Computed values

When Bi₃Au (Fm-3m) is calculated with LDA, the mean atomic volume is 26.1 A^3/atom.
When anatase-type SnO₂ is calculated with rigid-ion Morse (force field), the minimum optical phonon frequency ω_min at the Γ point (imaginary modes negative) is 173.4 cm-1.
We ran SevenNet-0 (machine-learned potential) on NbZrBa₂O₆ (P4/mmm) and found that its VRH shear modulus G is 73.15 GPa, its Hill Young's modulus EH is 188.7 GPa, its C11 is 243.6 GPa, its C12 is 117.7 GPa, its C13 is 87.33 GPa and its C33 is 272.8 GPa.
We ran PET-OMAD-S (machine-learned potential) on Sn₄PbS₅ (I4/mmm) and found that its formation enthalpy is -0.48 eV atom⁻¹.
When an isolated sheet of GeBiInSe₄ is calculated with r²SCAN, the electron affinity (EA) is 4.99 eV.
When MoW₃O₁₂ (P4/mmm) (-1% uniaxial strain along [001]) is calculated with PBEsol, the strain energy is 2.960 meV per atom and the tension-positive uniaxial stress is -6.568 GPa.
We ran r²SCAN on AlBN2 (P-6m2) and found that its calculated direct gap Eg,dir is 2.937 eV.
We ran r²SCAN on NbPb₂BiO₆ (Pmm2) (remark: doubtful) and found that its harmonic average of the effective mass of holes over crystal directions is 1.431 m_e.
We ran PBE on NaCl-type SnSb (+2% uniaxial strain along [111]) and found that its strain energy is 1.056 meV per atom.
When C₅Si₃ (P3m1) (at 2 GPa) is calculated with GFN1-xTB (tight binding), the mean atomic volume is 9.8 A^3/atom.
We ran SevenNet-0 (machine-learned potential) on HgCd₃S₃Se (P3m1) and found that its bulk modulus is 48 GPa.
When MoPdTe₄ (P-3m1) (at 1.5 GPa) is calculated with rev-vdW-DF2, the volume strain εV is -2.816 %.
When Ge3Si3N8 (R3) (-1.6% biaxial strain in the (0001) plane) is calculated with optB88-vdW, the calculated band gap Eg is 3.41 eV.
We ran MACE-MPA-0 (machine-learned potential) on Mg2CdZn2S5 (R3m) and found that its minimum optical phonon frequency ω_min at the Γ point (imaginary modes negative) is 34.77 cm-1.
We ran PBEsol on Cr₄FeMnS₈ (F-43m) (remark: not the ground state) and found that its calculated band gap Eg is 0.00 eV.
We ran PBEsol on AlN (Fm-3m) and found that its bulk modulus is 263 GPa. In experiments on it, the bulk modulus is 221 GPa (rock-salt, high-pressure phase, zero-pressure value, energy-dispersive XRD).
We ran rigid-ion Morse (force field) on Cu₂SrO₂ (I4₁/amd) (+2% biaxial strain in the (001) plane) (remark: doubtful: it relaxed to a cell whose proportions differ from the given one's by over 8%) and found that its mean atomic volume is 14.1 A^3/atom.
We ran r²SCAN on Si₆Ge₅C (Cm) (+1.8% shear strain between [001] and [010]) and found that its mean nearest-neighbour (NN) spacing is 2.185 Å, its shortest Si nearest-neighbour distance is 1.963 Å and its distance from silicon to the furthest atom in its first coordination sphere is 2.354 Å.
When CuBa₂TeO₆ (I4/mmm) is calculated with SevenNet-0 (machine-learned potential), the mean atomic volume is 14.2 A^3/atom. In the lab, CuBa2TeO6 (I4/m) shows a volume of 13.50 Å³/atom (diffraction).
We ran PBEsol on L11 CuNi and found that its mean atomic volume is 10.8 A^3/atom.
We ran PET-OMAD-S+D3(BJ) (machine-learned potential) on CdZn₄MgO₆ (P3m1) (-0.8% biaxial strain in the (0001) plane) and found that its strain energy is 0.855 meV per atom and its avg. in-plane stress (+ = tension) is -1.449 GPa.
When Zr₂NdNaO₆ (Fm-3m) is calculated with PBE, the N(E) within ~0.2 eV of EF is 0.847 states/eV per atom, the spin polarization near EF is 88.74 % and the largest on-site spin moment is 2.997 μ_B.
We ran PET-OMat-S (machine-learned potential) on TiSiC₂ (P6₃mc) (-3% uniaxial strain along [0001]) and found that its mean atomic volume is 11.7 A^3/atom.
We ran PBEsol on Hg3SeTe2 (P-3m1) and found that its crystal density is 10.08 g/cm³, its mean nearest-neighbour (NN) spacing is 2.927 Å, its unit-cell parameter a is 4.171 Å, its lattice parameter c is 10.23 Å and its ⟨dNN⟩ (Hg site, 6-fold coordination) is 2.952 Å.
When Ga2NSb (P3m1) (on the lattice of Ga2NAs) is calculated with PBE, the mean nearest-neighbour (NN) spacing is 2.147 Å and the ⟨dNN⟩ (Sb site, 4-fold coordination) is 2.496 Å.
When Ni₂Pt₃Ge₂Si₃ (Cmmm) is calculated with LDA, the N(E) within ~0.2 eV of EF is 0.408 states/eV per atom.
When VRuO₄ (Cmmm) is calculated with SevenNet-l3i5 (machine-learned potential), the bulk modulus is 183 GPa.
We ran WC on TiFeLa₂S₆ (Fm-3m) and found that its calculated band gap Eg is 0.00 eV.
When Ga₃O₄ (Fd-3m) is calculated with LDA (remark: doubtful: it includes the strain energy of another functional's geometry), the formation enthalpy is -1.93 eV atom⁻¹.
We ran LDA on AlGaScN₃ (Imm2) and found that its electron band mass is 0.47 m_e.
When cubic CdKF₃ is calculated with PBEsol, the calculated direct gap Eg,dir is 4.556 eV.
When TiHfPb₂O₆ (P4mm) is calculated with HSE06, the calculated direct gap Eg,dir is 4.014 eV.